First-principles data

When a neutral vacant selenium site (Va_{Se}) in TiSSe in P3m1 (vs. pure elements, 27 atoms/cell) is calculated with LDA, the defect formation energy is 2.10 eV. We ran PBE+D3(BJ) on the (11-20) surface of LaAgO2 in R-3m (5.7 Å film) and found that its theoretical direct gap E_g,dir is 2.268 eV. We ran PBE on YAgIn in I4mm and found that its E_f is -0.31 eV atom⁻¹. We ran HSE06@PBE on a freestanding sheet of BiSbTe3 in R3m (2 monolayers) (remark: doubtful) and found that its E_vac − E_CBM is 4.12 eV. We ran PBEsol on the (110) surface of HfTiGe2Si2 in F222 (6.5 Å film) and found that its work function Φ is 4.63 eV. When the (110) face of B2 NiMn (16.3 Å thick film) is calculated with SevenNet-0 (machine-learned potential), the γ_surf is 1.45 J/m2. We ran PBE on the (001) surface of HfSiO4 in P21/c (7.5 Å film) and found that its theoretical direct gap E_g,dir is 3.180 eV. When orthorhombic Ti3Sn is calculated with PBEsol, the a is 5.696 Å, the cell length b is 10.39 Å, the cell length c is 4.693 Å, the crystallographic density D_x is 6.272 g/cc, the average nearest-neighbor distance is 2.797 Å and the shortest nearest-neighbor distance is 2.746 Å. In the lab, Ti3Sn (Cmcm) shows a = 5.87, b = 10.37, c = 4.76 Å (93 K, powder X-ray diffraction, on the paper's own axes). In the lab, Ti3Sn (P63/mmc) shows a density of 6 g/cm³. When the (010) surface of In2AlP2Sb in Imm2 (8.5 Å film) is calculated with PW91, the ionization potential is 4.74 eV. We ran PET-MAD-S 1.6 (machine-learned potential) on NbW3 in Cmmm and found that its E_f is -0.03 eV atom⁻¹. When a substitutional scandium impurity at the zirconium site (Sc_{Zr}) in HfZr2Se6 in P-3m1 (site fraction 1/8) is calculated with PBEsol (remark: doubtful: it includes the strain energy of another functional's geometry), the substitution energy is 0.01 eV. We ran PET-OMat-S (machine-learned potential) on the (11-20) face of Zn2SSe in R3m (7.9 Å thick film) and found that its γ_surf is 0.32 J/m2. We ran PBEsol on a neutral vacant gallium site (Va_{Ga}) (site 4 of 5) in InGa5N6 in P1 (vs. pure elements, 24 atoms/cell) (remark: doubtful: it relaxed to a cell whose proportions differ from the given one's by over 8%) and found that its defect formation energy is 7.40 eV. We ran SevenNet-l3i5+D3(BJ) (machine-learned potential) on a freestanding sheet of LuOBiS2 in P4/nmm (2 monolayers) and found that its cleavage energy is 0.72 J/m2. When the (11-20) face of Ga3Al2As3Sb2 in R3m (4.1 Å thick film) is calculated with PBEsol, the γ_surf is 0.51 J/m2. When BaSrRh4Ge4 in C2/m is calculated with r²SCAN (remark: doubtful: it includes the strain energy of another functional's geometry), the E_f is -0.82 eV atom⁻¹. When the (110) face of zincblende gallium monoarsenide in F-43m (8.0 Å thick film) is calculated with PBEsol+D3(BJ), the theoretical direct gap E_g,dir is 1.361 eV. Measurements on bulk GaAs (F-43m) find a band gap of 1.43 eV (bulk). When a freestanding sheet of SnSi3H is calculated with HSE03, the theoretical E_g is 1.30 eV. When a neutral vacant tungsten site (Va_{W}) (next to 2 S and 4 Se) in W2Mo3S3Se7 in Cm (vs. pure elements, 30 atoms/cell) is calculated with PBEsol (remark: doubtful: it includes the strain energy of another functional's geometry), the defect formation energy is 5.29 eV. We ran LDA on a substitutional tungsten impurity at the niobium site (W_{Nb}) in ZrNbC2 in R-3m (site fraction 1/7) (remark: doubtful: it includes the strain energy of another functional's geometry) and found that its substitution energy is 1.23 eV. We ran rev-vdW-DF2 on the (11-20) face of PdNiSi4 in R-3m (7.9 Å thick film) and found that its DOS near E_F (about ±0.2 eV) is 0.278 states/eV per atom. When HfZr2TiS6O2 in C2 is calculated with PBE (remark: doubtful: it includes the strain energy of another functional's geometry), the ΔE_mix vs. C222 HfZr2TiO8 and C222 HfZr2TiS8 is 181.9 meV atom⁻¹. When the (11-20) face of CsCd4As3 in R-3m (6.7 Å thick film) is calculated with r²SCAN, the average nearest-neighbor distance is 2.784 Å, the film thickness (nucleus to nucleus) is 5.463 Å and the shortest nearest-neighbor distance is 2.585 Å. We ran PBEsol on a substitutional selenium impurity at the nitrogen site (Se_{N}) in a sheet of BN (boron nitride) (site fraction 1/16) and found that its a is 2.506 Å, its out-of-plane distance between the outermost atoms is 1.802 Å, its average nearest-neighbor distance at the 3-coordinate dopant site is 2.050 Å and its areal strain based on area per atom is 0.117 %. We ran HSEsol on a substitutional silver impurity at the cadmium site (Ag_{Cd}) in zincblende cadmium(II) selenide (site fraction 1/16) (remark: doubtful) and found that its theoretical widest gap in the density of states around E_F is 0.882 eV and its net spin magnetic moment per cell is 1 μ_B. Experiment gives undoped CdSe (zincblende, F-43m) a band gap of 1.7 eV (300 K). We ran PBEsol on the (010) face of Ta2O5 (ditantalum pentoxide) in Pmmn (6.5 Å thick film) and found that its γ_surf is 0.80 J/m2. We ran PBE+D3(BJ) on In6Te3Se2S in Cm and found that its E_f is -0.38 eV atom⁻¹. We ran MACE-MPA-0+D3(BJ) (machine-learned potential) on Mg6SiSnGe in Imm2 and found that its modulus of rigidity (Hill average) is 30.63 GPa, its VRH-averaged elastic modulus E is 77.82 GPa, its highest phonon frequency at q = 0 for the cell used in the calculation is 300.2 cm^-1, its ΔE_mix vs. Immm Mg6SiGe2 and Immm Mg6SiSn2 is 5.881 meV atom⁻¹, its ν_VRH is 0.271 and its v_L (polycrystal) is 5.640 km/s. We ran LDA on HfTi3N4 in Pm-3m (remark: doubtful: it includes the strain energy of another functional's geometry) and found that its E_f is -2.42 eV atom⁻¹. When Mg4SnSiGe2O12 in P1 is calculated with rigid-ion Morse (force field), the modulus of rigidity (Hill average) is 53.86 GPa, the VRH-averaged elastic modulus E is 141.3 GPa, the highest phonon frequency at q = 0 for the cell used in the calculation is 907.2 cm^-1, the ν_VRH is 0.311, the v_L (polycrystal) is 6.763 km/s and the transverse elastic wave velocity in the polycrystal is 3.539 km/s. When the (11-20) face of InScO3 in R3c (8.1 Å thick film) is calculated with PBEsol, the average nearest-neighbor distance is 2.040 Å, the film thickness (nucleus to nucleus) is 7.302 Å and the shortest nearest-neighbor distance is 1.907 Å. We ran PBEsol on Mo substituting for W in delta-WN in P-6m2 (12.5% Mo) and found that its DOS near E_F (about ±0.4 eV) is 0.502 states/eV per atom.